DFT results

Calculations on CaNi<sub>31</sub> (#139) with r²SCAN yield an average volume per atom of 10.9 Å3/atom.

Calculations on Ba<sub>2</sub>YO<sub>4</sub> (#139) with r²SCAN yield an average volume per atom of 18.4 Å3/atom.

Calculations on Sb<sub>3</sub>TeS<sub>6</sub> (#11) with r2SCAN+rVV10 yield an average volume per atom of 26.6 Å3/atom.

With PBE0, we obtain for Al<sub>2</sub>SnO<sub>5</sub> (#63) an average volume per atom of 10.9 Å3/atom.

With r²SCAN, we obtain for Ta<sub>2</sub>Mo<sub>5</sub> (#166) an average volume per atom of 16.2 Å3/atom.

Calculations on HfTa2B4 (Immm) with r²SCAN yield an average volume per atom of 10.6 Å3/atom.

Calculations on PbLa<sub>4</sub>Se<sub>3</sub> (#139) with r2SCAN+rVV10 yield an average volume per atom of 30.2 Å3/atom.

With r2SCANh, we obtain for ZnIn<sub>17</sub>Al<sub>18</sub>P<sub>36</sub> (#6) an average volume per atom of 22.7 Å3/atom.

Calculations on MgHf<sub>4</sub>N<sub>5</sub> (#12) with r²SCAN yield an average volume per atom of 11.4 Å3/atom.

Calculations on CaZr<sub>4</sub>Se<sub>8</sub> (#166) with r²SCAN yield an average volume per atom of 26.6 Å3/atom.

Calculations on Tl<sub>2</sub>GeSe<sub>3</sub> (#2) with r²SCAN yield an average volume per atom of 30.5 Å3/atom.

With HSE06, we obtain for ZnSiO<sub>3</sub> ilmenite an average volume per atom of 9.0 Å3/atom. As measured, ZnSiO3 (C2/c) has a volume of 11.05 Å³/atom (diffraction).

With HSE06, we obtain for Ag<sub>8</sub>Ga<sub>7</sub>MoO<sub>16</sub> (#166) an average volume per atom of 12.3 Å3/atom.

With r²SCAN, we obtain for Cu<sub>2</sub>GeTe<sub>2</sub>Se (#9) an average volume per atom of 25.0 Å3/atom.

With r2SCAN+rVV10, we obtain for LaIn<sub>3</sub>S<sub>6</sub> (#11) an average volume per atom of 22.3 Å3/atom.

Calculations on Ba<sub>4</sub>Ir<sub>2</sub>O<sub>9</sub> (#189) with r²SCAN yield an average volume per atom of 16.7 Å3/atom.

Calculations on SnTe (#62) with vdW-DF3-opt2 yield an average volume per atom of 31.9 Å3/atom. As measured, SnTe (Fm-3m) has a volume of 31.45 Å³/atom (diffraction).

Calculations on CdMn23F48 (P1) with r2SCAN+U yield an average volume per atom of 13.0 Å3/atom.

With r²SCAN, we obtain for LiSc<sub>8</sub>In<sub>23</sub> (#123) an average volume per atom of 22.3 Å3/atom.

With r²SCAN, we obtain for Nb3CP (Cmcm) an average volume per atom of 14.1 Å3/atom.

Calculations on triclinic CaSi<sub>2</sub>O<sub>5</sub> with r2SCAN+rVV10 yield an average volume per atom of 10.2 Å3/atom. As measured, CaSi2O5 (C2/c) has a volume of 10.00 Å³/atom (diffraction).

Calculations on Sr<sub>5</sub>Ge<sub>2</sub>N<sub>6</sub> (#15) with r²SCAN yield an average volume per atom of 17.5 Å3/atom.

With r2SCAN+rVV10, we obtain for perovskite-type CeRh<sub>3</sub>B an average volume per atom of 14.8 Å3/atom. Experimentally, it has a volume of 14.56 Å³/atom (diffraction).

Calculations on Fe<sub>3</sub>Si (#225) with r²SCAN yield an average volume per atom of 11.1 Å3/atom. Experimentally, it has a volume of 11.34 Å³/atom (diffraction).